{"compound": "ordered Ga₀.₂₅Al₀.₇₅N", "space_group": "#6", "system": "under biaxial strain of +2% in the (010) plane", "method": "HSE06@PBE", "calculated minimum direct band gap [eV]": 4.484, "experiment": "Ga0.25Al0.75N (alloy, P63mc): band gap = 5.2 eV (film, doped, 295 K, photoluminescence)"}
{"compound": "L12 Fe₃Pt", "space_group": "#221", "system": "-1% strain applied along the [001] axis", "method": "DFT (PBEsol)", "calculated E_gap [eV]": 0.00}
{"compound": "Sc2YN3", "space_group": "C2/m", "system": "on the lattice of Sc2InN3", "method": "DFT (PBEsol)", "mean NN distance [angstrom]": 2.216, "average nearest-neighbor distance at the 6-coordinate Y site [angstrom]": 2.318}
{"compound": "ordered ReSe₁.₅Te₀.₅", "space_group": "#156", "system": "in the W₂Se₃Te lattice", "method": "PBE+D3(BJ)", "net magnetization [μB/atom]": 0.03}
{"compound": "Fe₄CoNi", "space_group": "#6", "system": "+6.75% [100]/[010] shear strain", "method": "PET-OMat-S (machine-learned potential)", "energy difference ΔE with respect to the unstrained lattice [meV per atom]": 10.39, "σ_shear [GPa]": 4.266}
{"compound": "hcp Cu", "space_group": "P63/mmc", "method": "DFT (PBEsol)", "lowest zone-centre optic mode frequency (negative when imaginary) [1/cm]": 112.2}
{"compound": "Pb2TiNbO6", "space_group": "P4/mmm", "system": "-4.5% uniaxial strain along [110]", "method": "MACE-MPA-0 (machine-learned potential)", "volume [Å3/atom]": 13.1}
{"compound": "Zn4GeSiO8", "space_group": "I-4", "system": "+4.5% uniaxial strain along [100]", "method": "rigid-ion Morse (force field)", "energy difference ΔE with respect to the unstrained lattice [meV per atom]": 4.879, "stress along the uniaxial loading direction (positive for tension) [GPa]": 3.134}
{"compound": "Ba₂MnMoO₆", "space_group": "#225", "system": "under biaxial strain of +3% in the (001) plane", "method": "DFT (PBEsol)", "maximum site-projected spin moment [μ_B]": 3.834, "mean biaxial stress (tension positive) [GPa]": 3.157, "experiment": "unstrained Ba2MnMoO6 (Fm-3m): ordered moment = 3.87 μB (for Mn, 1.5 K, neutron powder diffraction)"}
{"compound": "ordered Cd₀.₅Zn₀.₅Te", "space_group": "#160", "method": "PBEsol+D3", "calculated E_gap [eV]": 0.90}
{"compound": "BiSbSTe₂", "space_group": "#160", "method": "DFT-LDA", "lowest zone-centre optic mode frequency (negative when imaginary) [1/cm]": 45.14}
{"compound": "LiPO₃", "space_group": "#160", "method": "rVV10", "average electron effective mass [m₀]": 0.65}
{"compound": "ZnSnBr₆", "system": "sheet, under an in-plane biaxial strain of +4%", "method": "RPBE+D3", "electron affinity χ [eV]": 5.25}
{"compound": "Pb₂ZrSnO₆", "space_group": "#99", "method": "DFT (PBE)", "lowest zone-centre optic mode frequency (negative when imaginary) [1/cm]": -63.27, "direction-averaged optical dielectric constant": 6.000, "polarization-averaged long-wavelength refractive index": 2.450, "Δn (n_e − n_o)": -0.064}
{"compound": "LaCeH₆", "space_group": "#166", "method": "PET-OMat-S (machine-learned potential)", "volume [Å3/atom]": 10.5}
{"compound": "AsNbO4", "space_group": "Cmmm", "method": "PET-OMat-S (machine-learned potential)", "remark": "without LO-TO splitting", "highest optical phonon frequency at Γ [1/cm]": 658}
{"compound": "Cu₂HgSiTe₄", "space_group": "#40", "method": "DFT (PBEsol)", "energy per atom referenced to the I-42m atomic arrangement [meV per atom]": 27.54}
{"compound": "HfTiZr2O8", "space_group": "I-42m", "system": "+1% biaxial strain in the (100) plane", "method": "PET-OMAD-S+D3(BJ) (machine-learned potential)", "energy difference ΔE with respect to the unstrained lattice [meV per atom]": 2.626, "mean biaxial stress (tension positive) [GPa]": 3.806}
{"compound": "InGaSTe", "space_group": "Pmn21", "method": "rSCAN", "average electron effective mass [m₀]": 0.26}
{"compound": "InBN₂", "space_group": "#156", "method": "GW (G0W0 from PBE)", "calculated minimum direct band gap [eV]": 1.471}
{"compound": "γ-TiCu", "space_group": "P4/nmm", "system": "at 3 GPa", "method": "PET-MAD-S 1.6 (machine-learned potential)", "lowest zone-centre optic mode frequency (negative when imaginary) [1/cm]": 182.8}
{"compound": "BaFe2P2I2", "space_group": "Immm", "method": "DFT-LDA", "net magnetization [μB/atom]": 0.32}
{"compound": "alpha-Sn", "space_group": "#227", "method": "DFT (PBEsol)", "volume [Å3/atom]": 34.7, "experiment": "volume = 34.19 Å³/atom (diffraction)"}
{"compound": "Sn₃N₄", "space_group": "#220", "method": "DFT (PBE)", "remark": "doubtful: the gap is so narrow that the bands may be inverted", "average electron effective mass [m₀]": 0.13}